vdW-DF-cx predicts that CsCl-type LiAu [Pm-3m] has a volume of 14.7 Å³ per atom.
r2SCAN gives Zr5As3P [P6_3/mcm] a volume of 18.5 Å³ per atom.
PBEsol gives Ni5Be4Si3 [R-3m] a volume of 10.4 Å³ per atom.
r2SCAN gives Hf6RuAl2 [P-62m] a volume of 19.9 Å³ per atom.
r2SCAN+rVV10 predicts that Mg2SnSe4 [Pnma] has a volume of 25.0 Å³ per atom.
r2SCAN gives HfMoRe [Imma] a volume of 17.5 Å³ per atom.
r2SCAN+rVV10 gives MgAl2S4 [I-4] a volume of 21.8 Å³ per atom. Experimentally, MgAl2S4 (Pnma) has a volume of 19.10 Å³/atom (diffraction).
r2SCAN gives LiSe [P6_3/mmc] a volume of 19.3 Å³ per atom.